Calculated properties

| Formula | Space group | Functional | Calculated band gap E_g [eV] | experiment |
|---|---|---|---|---|
| cubic ruthenium germanide RuGe | F-43m, no. 216 | GW (G₀W₀@PBE) | 0.36 | RuGe (B20 cubic, P213): band gap 0.15 eV (ceramic, electrical resistivity) |